Formula	Symmetry	System	Theory	Remark	Result	observed
rutile FeF2	P42/mnm	+3.38% shear strain between [110] and [001]	DFT (PBEsol)	doubtful: it includes the strain energy of another functional's geometry	energy relative to the unstrained cell 1.124 meV/atom	-
TiTa$_3$O$_8$	P2/m	-	MACE-MPA-0 (machine-learned potential)	-	volume 12 Å³ per atom	-
SnGe$_2$Si	Cm	25% unlike-species pairs, R3m ordering	DFT (PBE)	-	volume 26 Å³ per atom	-
MoVP2Cl2	P-6m2	-	r2SCAN+rVV10	-	lattice constant a 3.043 Å; lattice constant c 12.86 Å; density 4.506 g/cm³; mean distance to the nearest neighbour 2.456 Å	-
InAl$_3$N$_4$	Cm	-	DFT (PBE)	doubtful: it includes the strain energy of another functional's geometry	energy of formation -1.0 eV per atom	-
BaSrCaMgSi$_2$O$_8$	P3m1	-	HSE06@PBE	-	calculated smallest direct gap 6.475 eV	-
Ti$_2$CoNiSi$_2$	Amm2	ε$_{biax}$ = -1.5% in the (010) plane	DFT (PBEsol)	-	longest distance from Co to its first shell of neighbours 2.898 Å; strain normal to the (010) plane 1.263 %	-
cubic NbN	-	-	DFT (PBEsol)	-	bulk modulus 329 GPa	bulk modulus 292 GPa (single crystal, from measured single-crystal elastic constants)
rocksalt InSe	Fm$\bar{3}$m	-	DFT (PBE)	-	bulk modulus 50 GPa	bulk modulus 51.2 GPa (rock-salt, high-pressure phase, extrapolated to zero pressure, powder XRD)
AuSn$_3$	I4/mmm	-	DFT (PBEsol)	doubtful	mean Fermi velocity 10.13 10⁵ m/s	-
Na2CuSbO4	P-6m2, No. 187	-	DFT (PBE)	-	volume 14 Å³ per atom	-
3R-CuInO$_2$	-	ε$_{biax}$ = +2.25% in the (11$\bar{2}$0) plane	PW91	without LO-TO splitting	top optical phonon 591 cm⁻¹	unstrained CuInO2 (3-layer polytype, R-3m): highest zone-centre phonon 678 cm⁻¹ (powder, Raman)